Experiment gives unstrained CuBS2 (I-42d) a band gap of 3.61 eV (powder, UV-Vis diffuse reflectance). DFT (PBEsol) predicts that chalcopyrite CuBS2 (+1.6% biaxial strain parallel to (100)) has a calculated band gap E_g of 1.73 eV.